Calculated properties

## Pb (Fm-3m)
DFT-PBEsol results
length of lattice vector a: 4.935 Å
theoretical density: 11.45 g cm⁻³
avg. NN distance rNN: 3.490 Å
distance from lead to the closest atom in its first coordination shell: 3.490 Å
maximum first-shell bond length around lead: 3.490 Å
measured: a = 4.949 Å (293 K), density 11340 kg/m³ (sheet)

## orthorhombic Ti2CuYO6 (Pmn21, No. 31)
rSCAN results
calculated band-gap energy: 0.93 eV

## Mg3ZnO4 (Cmmm)
DFT-r2SCAN results
cell volume per atom: 9.4 A^3/atom

## trigonal Mo4S5Se3 (P3m1, No. 156), (0001) plane strained biaxially by -1%
PET-MAD-S 1.6+D3(BJ) (machine-learned potential) results
cell volume per atom: 18.5 A^3/atom

## tetragonal ZnCdSe2 (P-4m2, No. 115)
DFT-r2SCAN results
remark: doubtful: it includes the strain energy of another functional's geometry
E − E(R3m): -12.97 meV/atom

## monoclinic TiC2O6 (C2, No. 5)
SevenNet-l3i5 (machine-learned potential) results
enthalpy of formation: -1.60 eV/atom

## FePtNi6 (Fm-3m), -4.5% uniaxial strain along [111]
DFT (LDA) results
magnetic moment per atom: 0.85 Bohr magnetons per atom

## wurtzite indium mononitride, uniaxially strained by +1.5% along [0001]
DFT-PBE results
remark: without LO-TO splitting
highest Γ-point phonon frequency: 533 cm^-1
measured: InN (F-43m): highest zone-centre phonon 457 cm⁻¹ (film, Raman scattering)